DFT results

1. MgAl2O4 (Imma): r²SCANh V/N 9 Å3/atom [experiment: MgAl2O4 (Fd-3m): volume = 9.42 Å³/atom (diffraction)]
2. tetragonal PaSiTe (I4/mmm, #139): r²SCAN+rVV10 computed VBM–CBM gap 0.0 eV
3. shandite Co₃InSnS₂: r2SCAN meta-GGA shear elastic modulus 72 GPa, Young's modulus E 179 GPa
4. cubic LiAl₅S₈ (F4̄3m, #216): r2SCAN meta-GGA ΔHf -1.3 eV atom⁻¹
5. trigonal Hf₁₄Zr₂C₉ (P3m1, #156): r2SCAN meta-GGA transport spin polarisation Pt (negative for minority spin) 0.00 %, lowest Drude plasma frequency in any crystal direction 0.70 eV, maximum directional plasma frequency ωp,max 3.19 eV, ρλ product 23.8 10⁻¹⁶ Ω m², minimum ρλ over the transport axes 16.4 10⁻¹⁶ Ω m², resistivity × electron MFP, worst axis 264.1 10⁻¹⁶ Ω m²
6. GeTeO4 (P21/m): r²SCAN+rVV10 shear elastic modulus 27 GPa, Young's modulus E 65 GPa
7. hexagonal TaWC₂ (P6₃/mmc, #194): r2SCAN meta-GGA ρ 15.11 g cm⁻³, E_hull (compound itself excluded from the hull) 193 meV atom⁻¹, cohesive energy 8.03 eV atom⁻¹, electronic DOS g(EF) 0.44 per eV per atom
8. rhombohedral AgCuRh₂O₄ (R3̄m, #166): r2SCAN meta-GGA bulk modulus B0 173 GPa
9. tetragonal Ba₂InO₃F (P4/nmm, #129): HSE06 hybrid DFT ΔHf -2.6 eV atom⁻¹
10. rhombohedral Zr₃B₃N (R3̄m, #166): r2SCAN meta-GGA V/N 12 Å3/atom
11. Cu3BeS4 (I-42m): r2SCAN meta-GGA ΔHf -0.5 eV atom⁻¹
12. trigonal LiCu₂Bi₉ (P3m1, #156): r²SCAN+rVV10 net magnetic moment μ 0.0 μ_B/atom